{"compound": "RbNaPo", "space_group": "P4/nmm, tetragonal", "method": "r2SCAN", "median optical transition energy [eV]": 4.767}
{"compound": "MnAu3Ga", "space_group": "P21/m", "system": "no spin", "method": "LDA", "average DOS within approximately ±0.2 eV of the Fermi level [states/eV per atom]": 1.555}
{"compound": "Zn2BiSbO6", "space_group": "R-3", "method": "HSE06", "theoretical bandgap energy [eV]": 3.44}
{"compound": "36H-SiC", "system": "+6.75% shear, axes [0001] and [11-20]", "observed": "unstrained SiC (phase not stated): hole mass = 1 m_e", "method": "GFN1-xTB (tight binding)", "remark": "doubtful: the result may have an error that comes from the set-up or the analysis", "hole conductivity effective mass (directional harmonic mean) [m0]": 1.678}
{"compound": "MnN", "space_group": "I4/mmm", "system": "+2% biaxial strain in the (001) plane, other dimensions held", "observed": "unstrained MnN (θ, tetragonally distorted rocksalt, I4/mmm): ordered moment = 3.3 μB (for Mn, 298 K, neutron powder diffraction)", "method": "TM", "average DOS within approximately ±0.4 eV of the Fermi level [states/eV per atom]": 0.374, "maximum site-projected spin moment [μB]": 3.333, "elastic strain energy [meV atom⁻¹]": 8.131, "half-trace of the in-plane stress tensor (compression negative) [GPa]": 7.759}
{"compound": "Cs2LuScSe4", "space_group": "R-3m", "method": "HSEsol", "theoretical bandgap energy [eV]": 2.25}
{"compound": "In2Te3", "space_group": "Fddd", "observed": "In2Te3 (cubic, F-43m): formation enthalpy = -0.396 eV/atom", "method": "PET-OMat-S (machine-learned potential)", "formation enthalpy [eV per atom]": -0.25}
{"compound": "α-PbO2-type SnO2", "space_group": "Pbcn", "system": "-1.5% biaxial strain in the (100) plane", "method": "SOGGA", "hole conductivity effective mass (directional harmonic mean) [m0]": 1.381, "median optical transition energy [eV]": 8.447, "elastic strain energy [meV atom⁻¹]": 3.808, "half-trace of the in-plane stress tensor (compression negative) [GPa]": -3.238}
{"compound": "Ni3C (nickel carbide)", "space_group": "P6_322, hexagonal", "method": "AM05", "remark": "doubtful: it includes the strain energy of another functional's geometry", "energy per atom referenced to the R-3c structure [meV atom⁻¹]": 2.62}
{"compound": "Sc-In compound Sc3In5", "space_group": "Cmmm, orthorhombic", "method": "LDA", "remark": "doubtful: it includes the strain energy of another functional's geometry", "formation enthalpy [eV per atom]": -0.46}
{"compound": "CaTiF6 (calcium titanium fluoride)", "space_group": "Fm-3m, cubic", "system": "+2% (001) biaxial strain, out-of-plane dimension fixed", "method": "r2SCAN", "elastic strain energy [meV atom⁻¹]": 5.915, "half-trace of the in-plane stress tensor (compression negative) [GPa]": 3.099}
{"compound": "ZrNbFe2Ir2Ga2", "space_group": "P-4m2, tetragonal", "method": "MACE-MPA-0 (machine-learned potential)", "remark": "without LO-TO splitting", "highest phonon wavenumber at q = 0 (without LO–TO splitting) [cm-1]": 212}
{"compound": "BaAu5Zn", "space_group": "I-4m2", "method": "r2SCAN", "calculated density [g cm⁻³]": 13.69, "mean nearest-neighbour distance [angstrom]": 2.847, "a-axis length [angstrom]": 7.303, "cell parameter along the c axis [angstrom]": 5.400, "average Ba-site bond length (12 nearest neighbors) [angstrom]": 3.296}
{"compound": "pyrite-type GeN2", "space_group": "Pa-3, cubic", "system": "(001) plane strained biaxially by +0.5%", "method": "G0W0+BSE", "ground-state direct-exciton binding energy [eV]": 0.282, "refractive index at 589 nm including excitonic effects": 2.633}
{"compound": "La-Pd compound La2Pd", "space_group": "R-3m, rhombohedral", "method": "vdW-DF-C09", "remark": "doubtful: it includes the strain energy of another functional's geometry", "formation enthalpy [eV per atom]": -0.36}
{"compound": "Ta-Mo-Co-Cu compound Ta3MoCo2Cu2", "space_group": "P4mm, tetragonal", "method": "HSE06", "remark": "without LO-TO splitting", "highest phonon wavenumber at q = 0 (without LO–TO splitting) [cm-1]": 236}
{"compound": "InGaMgO4", "space_group": "R3m", "system": "+0.8% biaxial strain in the (0001) plane", "method": "PBEsol", "atomic volume [A^3/atom]": 11.8}
{"compound": "BaAg2GeS3Se", "space_group": "P2_1, monoclinic", "method": "PBEsol", "atomic volume [A^3/atom]": 23.6}
{"compound": "C9H3Br2NO2S", "space_group": "C2/c, monoclinic", "method": "r²SCAN+D4", "theoretical bandgap energy [eV]": 2.89}
{"compound": "Ta2V2NbCr7Mo4", "space_group": "I-42m, tetragonal", "method": "r2SCAN", "calculated density [g cm⁻³]": 9.726, "mean nearest-neighbour distance [angstrom]": 2.601, "a-axis length [angstrom]": 6.059, "cell parameter along the c axis [angstrom]": 12.13, "average Nb-site bond length (8 nearest neighbors) [angstrom]": 2.644}
{"compound": "IrCuO4 (iridium copper oxide)", "space_group": "Cmmm, orthorhombic", "method": "PBEsol+DMFT", "remark": "doubtful: the run may have ended in a false, metastable or unconverged electronic or spin state", "largest screened d-shell local moment in the paramagnetic phase [μB]": 0.000, "instantaneous d-shell moment (maximum over sites) [μB]": 0.360, "quasiparticle mass renormalisation": 1.001}
{"compound": "TaCo6Al5", "space_group": "Cmmm", "method": "r2SCAN", "formation enthalpy [eV per atom]": -0.52}
{"compound": "Al4Se4TeS", "space_group": "Pmm2, orthorhombic", "system": "(100) plane strained biaxially by +1.5%", "method": "r2SCAN", "maximum distance from Al to its first-shell neighbors [angstrom]": 2.562, "strain component in the direction normal to (100) [%]": -0.475}
{"compound": "Mn-Pt-Co-Ni compound MnPt4CoNi3", "space_group": "Imm2, orthorhombic", "system": "(001) plane strained biaxially by +3%", "method": "N12", "average DOS within approximately ±0.2 eV of the Fermi level [states/eV per atom]": 1.139, "spin polarization near EF [%]": -35.99, "maximum site-projected spin moment [μB]": 3.240}
{"compound": "CuInGeS4", "space_group": "I-4, tetragonal", "method": "PBEsol+D3", "formation enthalpy [eV per atom]": -0.54}
{"compound": "CrRuP (chromium ruthenium phosphide)", "space_group": "Pnma, orthorhombic", "system": "5 GPa", "method": "LMBJ", "total magnetic moment per atom [μB/atom]": 0.00}
{"compound": "Mn3Ge (manganese germanide)", "space_group": "Pm-3m, cubic", "system": "+3% strain applied along the [001] axis", "observed": "Mn3Ge (P63/mmc): ordered moment = 2.2 μB (for Mn, give or take 0.1, at 10 K, by polarised neutron diffraction, on a single crystal); unstrained Mn3Ge (D0_22, I4/mmm): magnetic anisotropy constant = 0.91 MJ/m³ (298 K)", "method": "WC", "average DOS within approximately ±0.2 eV of the Fermi level [states/eV per atom]": 1.114, "mean Fermi velocity ⟨vF⟩ [10⁵ m/s]": 1.907, "spin polarization near EF [%]": 57.86, "maximum site-projected spin moment [μB]": 1.692, "magnetocrystalline anisotropy energy (positive for an easy axis) [meV atom⁻¹]": -0.060, "magnetocrystalline anisotropy energy per unit volume (positive values favor an easy axis) [MJ/m³]": -0.815}
{"compound": "RbIrSbO6", "space_group": "P312, trigonal", "method": "MACE-MPA-0 (machine-learned potential)", "lowest zone-centre optic mode frequency (negative when imaginary) [cm-1]": 53.85}
{"compound": "ZrTa2C (zirconium tantalum carbide)", "space_group": "Cmmm, orthorhombic", "method": "MACE-MPA-0 (machine-learned potential)", "atomic volume [A^3/atom]": 16.3}
{"compound": "Ni2GeSi", "space_group": "P4/nmm, tetragonal", "system": "(001) plane strained biaxially by +3%", "method": "HSE06", "theoretical bandgap energy [eV]": 0.00}
{"compound": "TiTaCoSi2 (titanium tantalum cobalt silicide)", "space_group": "I-4m2, tetragonal", "method": "PBEsol+DMFT", "largest screened d-shell local moment in the paramagnetic phase [μB]": 0.624, "instantaneous d-shell moment (maximum over sites) [μB]": 1.648, "quasiparticle mass renormalisation": 1.527}
{"compound": "Ti3Ir2PdZnIn2", "space_group": "Amm2, orthorhombic", "method": "MACE-MPA-0 (machine-learned potential)", "K0 [GPa]": 139}